Formula; Space group; System; experiment; Method; Remark; Result
MgCd₃Zn₂S₆ (magnesium cadmium zinc sulfide); P3m1, #156; ε_biax = -2% in the (0001) plane; -; DFT-PBE; -; "hole effective mass (harmonic mean over directions) 0.452 m_0; E_strain 6.614 meV atom⁻¹; mean biaxial stress (tension positive) -2.126 GPa"
WS2; -; sheet, -2% biaxial strain in its plane; -; Stillinger-Weber (force field); without LO-TO splitting; maximum zone-center phonon frequency (no LO-TO splitting) 486 1/cm
Mg₄ZrSnO₈ (magnesium zirconium tin oxide); P2/m, #10; -; -; LDA+U; -; theoretical lowest direct band-gap energy E_dir 3.402 eV
ordered Ta₀.₅Nb₀.₅Ru; P4/mmm, #123; ε_biax = +0.75% in the (001) plane; -; PBEsol+SOC; -; theoretical electronic band gap 0.0 eV
W4Mo; R-3m; +2% biaxial strain in the (0001) plane, other dimensions held; -; EAM (force field); -; lowest q = 0 optical phonon frequency ν_opt (minus sign if imaginary) 138.9 1/cm
Pb2Zn5S6Se; R3m; -; -; DFT-PBE; -; theoretical electronic band gap 0.7 eV
WHfS₂Se₂; Pm, #6; -; -; r²SCAN+D3(BJ); -; theoretical electronic band gap 0.0 eV
WC-type NbN; -; uniaxial [0001] strain of +2%; -; WC; -; "mean density of states in a window of roughly ±0.2 eV centred on E_F 0.103 states/eV per atom; E_strain 9.762 meV atom⁻¹; axial stress under uniaxial loading (tensile positive) 14.62 GPa"
ordered Al₀.₇₅In₀.₂₅; I4/mmm, #139; -; -; DFT-r2SCAN; -; atomic volume 18 A^3/atom
TiMo2VTe8; Pm; -2.4% biaxial strain in the (001) plane; -; vdW-DF-cx; -; mean density of states in a window of roughly ±0.4 eV centred on E_F 0.517 states/eV per atom
ordered Ge₀.₂₅Si₀.₇₅; R3m, #160; ε_biax = +3% in the (0001) plane; -; PET-MAD-S 1.6 (machine-learned potential); -; atomic volume 22 A^3/atom
BiOF; R3̄m, #166; -; BiOF (P4/nmm): band gap = 3.64 eV; HSE06@PBE; -; theoretical lowest direct band-gap energy E_dir 4.421 eV
alpha-Bi; -; -; volume = 34.99 Å³/atom (4 K, diffraction); DFT-PBE; -; atomic volume 37 A^3/atom
Ba₃Sn₂TiO₉ (barium tin titanium oxide); P4/mmm, #123; -; -; MACE-MPA-0 (machine-learned potential); -; atomic volume 14 A^3/atom
zinc-blende ZnSe; F-43m; +1.2% biaxial strain in the (001) plane; "unstrained ZnSe (F-43m): electronic permittivity = 5.9; unstrained ZnSe (cubic, F-43m): refractive index = 2.6 (single crystal, at 633 nm)"; DFT-PBEsol; doubtful; "ε_∞ (isotropic average) 7.521; isotropically averaged refractive index n(λ → ∞) 2.742"
GeBi₃SbTe₇; P3m1, #156; -; -; DFT (LDA); doubtful: the gap is so narrow that the bands may be inverted; hole effective mass (harmonic mean over directions) 0.034 m_0
BaCaTi₂O₆ (barium calcium titanium oxide); I4̄2m, #121; ε_biax = +1.2% in the (100) plane; -; PET-MAD-S 1.6 (machine-learned potential); -; "E_strain 3.937 meV atom⁻¹; mean biaxial stress (tension positive) 4.266 GPa"
NbAg; Pmma; -; -; DFT-PBE; doubtful: it includes the strain energy of another functional's geometry; ΔH_f 0.3 eV atom⁻¹
GeSi7; P-43m; -0.75% biaxial strain in the (001) plane; -; GFN1-xTB (tight binding); -; lowest q = 0 optical phonon frequency ν_opt (minus sign if imaginary) 97.34 1/cm
NaInS₂ (sodium indium sulfide); R3̄m, #166; -; band gap = 2.3 eV; GW (G0W0 from PBE); -; theoretical electronic band gap 2.8 eV
InAlB₂N₄; P6̄m2, #187; -; -; rev-vdW-DF2; -; ΔH_f 0.5 eV atom⁻¹
SnSi2Ge3; Imm2; -; -; GFN1-xTB (tight binding); -; lowest q = 0 optical phonon frequency ν_opt (minus sign if imaginary) 51.69 1/cm
PbZrSe₃ (lead zirconium selenide); P6₃/mmc, #194; -; -; DFT-r2SCAN; -; "calculated density 6.461 g cm⁻³; average nearest-neighbour interatomic distance 2.842 Å; cell length a 7.038 Å; length of lattice vector c 6.415 Å; average Pb-site bond length (12 nearest neighbors) 3.631 Å"
Pd₇Se₂ (palladium selenide); P2₁/c, #14; -; -; DFT-PBEsol; -; "shortest Se–neighbor distance in the first coordination shell 2.436 Å; distance from Se to its farthest first-shell neighbor 2.823 Å"
SnGa4Se7; Pc; +1% uniaxial strain along [001]; -; DFT-PBEsol; -; electron effective mass m* 0.25 m_0
TaTiSi₄ (tantalum titanium silicide); F222, #22; -; -; optB88-vdW; -; mean density of states in a window of roughly ±0.2 eV centred on E_F 0.258 states/eV per atom
Nb-Al compound NbAl₃; I4/mmm, #139; -; -; DFT-PBEsol; doubtful: it includes the strain energy of another functional's geometry; ΔH_f -0.4 eV atom⁻¹
GaAlNAs; Pm, #6; -; -; DFT-PBE; -; theoretical electronic band gap 0.0 eV
MoSe2; -; sheet; -; PET-OMAD-S (machine-learned potential); -; in-plane ⟨Y_2D⟩ 103.0 N/m
Cd2Ge2S3Te; Pmmm; -; -; SevenNet-l3i5 (machine-learned potential); -; lowest q = 0 optical phonon frequency ν_opt (minus sign if imaginary) -160.0 1/cm
Fe-Pt compound FePt₃; P4/mmm, #123; P = 3 GPa; FePt3 (Pm-3m) at ambient pressure: ordered moment = 3.3 μB (for Fe, neutron diffraction); DFT-r2SCAN; -; "mean density of states in a window of roughly ±0.4 eV centred on E_F 0.698 states/eV per atom; largest local spin magnetic moment μ_spin 3.519 μ_B"
ZrNb₄VN₆ (zirconium niobium vanadium nitride); P3m1, #156; -; -; DFT-PBEsol; -; theoretical electronic band gap 0.0 eV